DFT results

V2Sn (I4/mmm) by r2SCAN meta-GGA (remark: without LO-TO splitting) => ω_max(Γ) 266 cm-1
In4AlAs4Sb (R3m) by PET-MAD-S 1.6+D3(BJ) (machine-learned potential) (remark: without LO-TO splitting) => ω_max(Γ) 360 cm-1
Ti3AuZn2 (P4mm) by r2SCAN meta-GGA (remark: without LO-TO splitting) => ω_max(Γ) 295 cm-1
PbTe (P63/mmc), -0.8% uniaxial strain along [11-20] by GFN1-xTB (tight binding) (remark: without LO-TO splitting) => ω_max(Γ) 163 cm-1 [lab value: unstrained PbTe (rocksalt, Fm-3m): highest zone-centre phonon 25.81 cm⁻¹ (single crystal, 100 K, inelastic neutron scattering)]
YVO4 (yttrium orthovanadate) (I41/amd) by r2SCAN meta-GGA (remark: without LO-TO splitting) => ω_max(Γ) 914 cm-1 [lab value: highest zone-centre phonon 890 cm⁻¹ (spontaneous Raman)]
BaSbO3 (R3) by MACE-MPA-0 (machine-learned potential) (remark: without LO-TO splitting) => ω_max(Γ) 644 cm-1 [lab value: BaSbO3 (breathing-distorted cubic perovskite, Fm-3m): highest zone-centre phonon 672 cm⁻¹ (powder, Raman scattering)]
Ga3AlN3P (P3m1) by SevenNet-0 (machine-learned potential) (remark: without LO-TO splitting) => ω_max(Γ) 597 cm-1
GaAlNP (P-4m2) by r2SCAN meta-GGA (remark: without LO-TO splitting) => ω_max(Γ) 608 cm-1
ordered Ga0.25Al0.75P0.75Sb0.25 (Cm), uniaxial [010] strain of -2% by HISS (remark: without LO-TO splitting) => ω_max(Γ) 441 cm-1
HgBe3S2Se2 (Pmm2), (001) in-plane biaxial strain of +0.8% by r2SCAN meta-GGA (remark: without LO-TO splitting) => ω_max(Γ) 589 cm-1
stannite Cu2CdSiTe4, -3% [100] uniaxial strain, lateral dimensions fixed by HSE06 hybrid DFT (remark: without LO-TO splitting) => ω_max(Γ) 380 cm-1
Mg2SnPbPAs3 (P1) by PET-OMAD-S (machine-learned potential) (remark: without LO-TO splitting) => ω_max(Γ) 335 cm-1